Computed values

Compound  Symmetry  Case  expt.  Theory  Remark  Result
CdAg$_2$SiTe$_4$  I$\bar{4}$  -  -  an optimally tuned hybrid (PBE-based, with a spin-orbit correction)  -  theoretical E$_g$^dir − E$_g$ (optimally tuned hybrid) 0.00 eV
cobalt palladium antimonide (CoPdSb$_2$)  P$\bar{3}$m1  (01$\bar{1}$1)-oriented surface  -  r2SCAN+rVV10  -  work function Φ 4.68 eV
sodium gadolinium telluride (NaGd$_2$Te$_3$)  C2/m  -  -  r2SCAN  -  shear modulus μ 26 GPa; Young's modulus of elasticity 64 GPa
magnesium zirconium nitride (Mg$_2$ZrN$_2$)  P$\bar{3}$m1  -  -  rev-vdW-DF2  -  formation energy per atom -1.17 eV/atom
ordered Mg$_{0.75}$Zn$_{0.25}$Se  P$\bar{4}$3m  -  -  HSE06  -  formation energy per atom -1.27 eV/atom
Mg2CdTe3  Cc  temperature: 300, mass of: Cd, mass: 24.3  -  Boltzmann equation in r2SCAN+rVV10, with Cd's mass set to 24.3  -  relative weight of four-phonon processes in the scattering of heat-conducting phonons at room temperature after changing the mass of one atomic species (r2SCAN Boltzmann transport) 20.8 %; mean free path Λ$_{50}$ at which the normalized cumulative κ$_{lat}$ reaches 0.5 (r²SCAN BTE, one element's mass modified, T = 300 K) 191.9 nm; a-axis lattice thermal conductivity κ$_{lat}$ at room temperature with mass substitution on one element (r2SCAN, phonon BTE) 8.96 W/m·K; phonon thermal conductivity along the b axis at room temperature from r²SCAN Boltzmann transport calculations with the mass of one atomic species modified 8.82 W/m·K; phonon thermal conductivity in the c direction at room temperature from the BTE with r2SCAN force constants and one element assigned a different mass 9.08 W/m·K
Mn6Co5Ge  Cmmm  (100) surface  -  r2SCAN  -  E$_{surf}$ 2.17 J/m^2
kesterite SnZnAg$_2$Te$_4$  -  -  -  r2SCAN  -  formation energy per atom -0.28 eV/atom
TeSe  P1  -  Se0.5Te0.5 (alloy, P3121): optical gap 0.75 eV (approximate, nominal composition, optical absorption)  HSE06  -  theoretical energy gap 0.70 eV
calcium titanium oxide (Ca$_3$Ti$_2$O$_7$)  I4/mmm  -  Ca3Ti2O7 (Cmc21): band gap 3.94 eV (single crystal, 300 K, optical absorption)  DD-RSH-CAM  -  theoretical energy gap 4.56 eV
ordered Mg$_{0.75}$Zn$_{0.25}$S  P$\bar{4}$3m  temperature: 600  -  r2SCAN  -  largest eigenvalue of κ$_{lat}$ (r2SCAN, phonon BTE, T = 600 K) 7.98 W/m·K; average LTC at 600 K excluding isotope scattering, from r2SCAN Boltzmann transport calculations 8.14 W/m·K; τ$_{4ph}$⁻¹/τ$_{tot}$⁻¹ for heat-carrying modes (r2SCAN-BTE, T = 600 K) 17.5 %; mean free path above which phonons carry half of the heat at 600 K (Boltzmann transport, r²SCAN) 29.9 nm; κ$_{ph}$,a (600 K, r2SCAN BTE) 7.98 W/m·K; κ$_{lat}$,b (600 K, BTE, r2SCAN) 7.98 W/m·K
holmium iridium silicide (Ho$_2$Ir$_2$Si)  Immm  -  -  r2SCAN  4f moments left out  total magnetic moment per atom 0.00 μB/atom
Tb7Cu3Te12  P31m  temperature: 300  -  r2SCAN  -  largest eigenvalue of κ$_{lat}$ (r2SCAN, phonon BTE, T = 300 K) 1.85 W/m·K; average LTC at room temperature excluding isotope scattering, from r2SCAN Boltzmann transport calculations 1.64 W/m·K; τ$_{4ph}$⁻¹/τ$_{tot}$⁻¹ for heat-carrying modes (r2SCAN-BTE, T = 300 K) 6.1 %; mean free path above which phonons carry half of the heat at room temperature (Boltzmann transport, r²SCAN) 57.1 nm; κ$_{ph}$,a (300 K, r2SCAN BTE) 1.85 W/m·K; κ$_{lat}$,b (300 K, BTE, r2SCAN) 1.85 W/m·K
sodium bismuth tantalum oxide (NaBi$_5$Ta$_4$O$_{18}$)  Cm  -  -  MPB, on r2SCAN with the gap of HSE06  -  smallest centre-to-centre separation of a waveguide pair at λ = 450 nm 584 nm
Tb₂PbN (202̄1)  P6₃/mmc, #194  -  -  r2SCAN  -  E$_{surf}$ 1.10 J/m^2
lanthanum platinum silicide (LaPtSi$_2$)  Cmcm  (001)-oriented surface  -  r2SCAN  -  work function Φ 3.82 eV